| compound | symmetry | system | experiment | functional | remark | result |
|---|---|---|---|---|---|---|
| C7Si6Sn | R3m, No. 160 | - | - | PET-OMAD-S (machine-learned potential) | - | atomic volume 11.1 A^3/atom |
| P2Ru2Sc | I4/mmm, No. 139 | - | - | DFT (r2SCAN) | - | E_form -1.05 eV atom⁻¹ |
| B3InN4 | Cm, No. 8 | ε_biax = -1% in the (001) plane | - | PBEsol on HSE06 bands+SOC | - | directionally averaged electron mobility at 300 K 102.6 cm2/V·s; mean electron mobility in the plane of strain at 300 K 76.86 cm2/V·s; out-of-plane electron mobility at 300 K under in-plane strain 154.1 cm2/V·s; Tr(μh)/3 at T = 300 K 12.07 cm2/V·s; mean in-plane hole mobility at 300 K (plane of strain) 17.02 cm2/V·s; 300 K hole mobility in the direction normal to the strained plane 2.171 cm2/V·s |
| MgHg4STe4 | I-4m2 | - | - | DFT (r2SCAN) | without LO-TO splitting | highest optical phonon frequency at Γ 270 1/cm |
| O8P2SrTa | C2/m, No. 12 | - | - | TASK | - | computed Eg 0.00 eV |
| Ta2Ag | P4/nmm | - | - | hybrid DFT (HSE06) | without LO-TO splitting | highest optical phonon frequency at Γ 188 1/cm |
| Li2O6TeTi | Fm-3m, No. 225 | - | - | mBEEF | - | effective mass of electrons 0.43 m0 |
| FeIrRhW | I-4m2, No. 119 | - | - | DFT-PBEsol | - | lowest Γ-point phonon frequency excluding acoustic modes (imaginary reported as negative) 143.2 1/cm |
| YPtGe3 | I4mm | - | - | DFT (r2SCAN) | - | electron-phonon resistivity at 300 K 37.6 μΩ-cm |
| AgBr5Pb2 | C2/c, No. 15 | - | - | DFT (r2SCAN) | - | smallest first-neighbour distance of lead 2.948 Å; distance from Pb to its farthest first-shell neighbor 3.570 Å |
| Fe3Ge3Hf2Ru3Ti | Imm2, No. 44 | - | - | DFT-PBEsol | - | E_form -0.54 eV atom⁻¹ |
| ordered InP0.8Sb0.2 | Cm, No. 8 | +3% [100] uniaxial strain, lateral dimensions fixed | - | DFT (r2SCAN) | - | lowest Γ-point phonon frequency excluding acoustic modes (imaginary reported as negative) 45.62 1/cm |
| D03 LaMg3 | - | - | volume 26.29 Å³/atom (diffraction) | DFT-PBEsol | - | atomic volume 25.6 A^3/atom |
| Au2GaY3 | P4/mmm, No. 123 | - | - | DFT (r2SCAN) | without LO-TO splitting | highest optical phonon frequency at Γ 170 1/cm |
| Au2S4SiZn | Pmn21, No. 31 | ε_biax = -1.2% in the (001) plane | - | hybrid DFT (HSE06) | without LO-TO splitting | highest optical phonon frequency at Γ 526 1/cm |
| B2CdGeO6 | R-3, No. 148 | - | - | DFT (LDA) | - | θD from elastic constants 597.6 K |